Compound & Symmetry & Case & Method & Remark & Result & lab value \\
\hline
Ti4VPd3 & P4/mmm & - & PET-MAD-S 1.6 (machine-learned potential) & - & single-crystal elastic constant C44 66.07 GPa; Hill-averaged Poisson ratio 0.392; polycrystalline longitudinal elastic wave velocity vl 4.960 km s⁻¹; polycrystalline shear wave velocity 2.088 km s⁻¹; Debye characteristic temperature from elastic data 282.8 K & - \\
MoIr2CuAl4 & P4mm & - & r2SCAN & - & density 9.865 g/cm³; avg. NN distance rNN 2.591 Å; unit-cell edge length a 2.958 Å; c 12.54 Å; average of the 14 shortest interatomic distances from the Mo site 2.862 Å & - \\
ScNbO4 & C2/m & (001) in-plane biaxial strain of +2.4% & r2SCAN+D3(BJ)-ATM & - & total energy per atom referenced to zero strain 16.82 meV/atom; average in-plane stress (tensile positive) 7.830 GPa & - \\
Pb3SSe2 & C2/m & - & TASK & - & computed energy band gap 1.43 eV & - \\
KTlH2I4 & I422 & - & r2SCAN & doubtful: two programs disagree under PBEsol; without LO-TO splitting & highest Γ-point phonon frequency 727 cm⁻¹ & - \\
Cu3In & Pm-3m & with the lattice vectors of Cu3Al & PBEsol & - & λ 0.214; electron MFP at 300 K 23.19 nm & - \\
K2LaYO4 & P2/m & - & SCAN & - & computed energy band gap 4.02 eV & - \\
BiNbO4 & C2/c & - & SevenNet-0 (machine-learned potential) & - & volume 13.8 Å^3/atom & BiNbO4 (P-1): volume 13.55 Å³/atom (diffraction) \\
Ag2CoSiO4 & I-42m & - & SevenNet-0 (machine-learned potential) & without LO-TO splitting & highest Γ-point phonon frequency 776 cm⁻¹ & - \\
Co2C & Pnnm & (001) in-plane biaxial strain of -1.5% & LAK & - & DOS within ~0.2 eV of EF 0.914 states/eV per atom; total energy per atom referenced to zero strain 5.472 meV/atom; average in-plane stress (tensile positive) -6.823 GPa & - \\
PtZnSi & P4/nmm & - & SevenNet-0 (machine-learned potential) & doubtful: it relaxed to a cell whose proportions differ from the given one's by over 8% & formation energy -0.52 eV atom⁻¹ & - \\
Zr3Pb & P63/mmc & on the lattice of Zr3Ga & r2SCAN & - & avg. NN distance rNN 3.072 Å; average of the 12 shortest interatomic distances from the Pb site 3.080 Å & - \\